{"compound": "Cs2ZrBr5I", "space_group": "I4mm", "system": "-0.8% biaxial strain in the (100) plane", "method": "DFT-HSE06", "theoretical direct gap Eg,dir [eV]": 3.356}
{"compound": "RbCu3S2", "space_group": "C2/m", "method": "DFT-HSE06", "theoretical direct gap Eg,dir [eV]": 1.571}
{"compound": "BiNa₃S₄", "space_group": "I4̄2m", "method": "DFT-HSE06", "theoretical direct gap Eg,dir [eV]": 2.439}
{"compound": "Al₂MgTe₄", "space_group": "R3̄m", "method": "HSE06+D3(BJ)", "theoretical direct gap Eg,dir [eV]": 1.483}
{"compound": "Cu₂BeCl₄", "space_group": "I4̄2m", "method": "GFN1-xTB (tight binding)", "theoretical direct gap Eg,dir [eV]": 3.137}
{"compound": "Zn₃MgNa₂Rb₂As₄", "space_group": "Fmm2", "method": "rev-vdW-DF2", "remark": "doubtful: the gap is so narrow that the bands may be crossed or inverted", "theoretical direct gap Eg,dir [eV]": 0.158}
{"compound": "zincblende SiGe", "system": "[001]–[110] shear strain: +4.5%", "method": "DFT-HSE06", "theoretical direct gap Eg,dir [eV]": 2.141}
{"compound": "Rb2NaAgTiTe4", "space_group": "C222", "method": "DFT (LDA)", "theoretical direct gap Eg,dir [eV]": 0.740}
{"compound": "RhZrP", "space_group": "F4̄3m", "method": "LDA (VWN)", "theoretical direct gap Eg,dir [eV]": 1.731}
{"compound": "Sc3InN4", "space_group": "Pm-3m", "system": "at 1.5 GPa", "method": "DFT (LDA)", "theoretical direct gap Eg,dir [eV]": 0.620}
{"compound": "TeSe3O12", "space_group": "P2", "method": "RS-DDH+SOC", "theoretical direct gap Eg,dir [eV]": 3.372}
{"compound": "BeK₂Rb₂AsP", "space_group": "R3m", "system": "-1% uniaxial strain parallel to [112̄0]", "method": "DFT-r2SCAN", "theoretical direct gap Eg,dir [eV]": 1.321}
{"compound": "LiRhS2", "space_group": "P-3m1", "system": "+3% shear strain between [0001] and [1-100]", "method": "WC", "theoretical direct gap Eg,dir [eV]": 0.978}
{"compound": "MgCaSrTe₃", "space_group": "C2/c", "method": "DFT-r2SCAN", "theoretical direct gap Eg,dir [eV]": 2.457}
{"compound": "bismuth oxysulfide", "space_group": "P3̄m1", "system": "biaxially strained by +2% in the (0001) plane", "method": "AM05", "theoretical direct gap Eg,dir [eV]": 1.912}
{"compound": "HgCd₄SSe₄", "space_group": "R3m", "system": "biaxially strained by +1.6% in the (0001) plane", "method": "SOGGA", "remark": "doubtful: the gap is so narrow that the bands may be crossed or inverted", "theoretical direct gap Eg,dir [eV]": 0.075}
{"compound": "BaCsAs", "space_group": "P4/nmm", "method": "WC", "theoretical direct gap Eg,dir [eV]": 0.714}
{"compound": "KCsH₂I₄", "space_group": "I422", "method": "DFT (LDA)", "theoretical direct gap Eg,dir [eV]": 3.489}
{"compound": "InAlSb2", "space_group": "P-4m2", "system": "+2% biaxial strain in the (001) plane, other dimensions held", "method": "DFT (LDA)", "remark": "doubtful: the gap is so narrow that the bands may be crossed or inverted", "theoretical direct gap Eg,dir [eV]": 0.029}
{"compound": "tricalcium aluminate", "space_group": "I4/mmm", "system": "under 6 GPa pressure", "method": "vdW-DF3-opt2", "theoretical direct gap Eg,dir [eV]": 2.824}
{"compound": "tetragonal lanthanum vanadate", "system": "+3% strain along the [001] axis, no transverse cell relaxation", "method": "DFT-PBEsol", "theoretical direct gap Eg,dir [eV]": 2.946}
{"compound": "RbKPtC2", "space_group": "P3m1", "method": "rSCAN", "theoretical direct gap Eg,dir [eV]": 1.211}
{"compound": "inverse spinel Cd2SnO4", "space_group": "Imma", "method": "DFT-HSE06", "theoretical direct gap Eg,dir [eV]": 1.897}
{"compound": "germanium phosphide", "space_group": "R3m", "experiment": "GeP (C2/m): band gap 0.9 eV", "method": "HSE06+D3(BJ)", "remark": "doubtful", "theoretical direct gap Eg,dir [eV]": 1.758}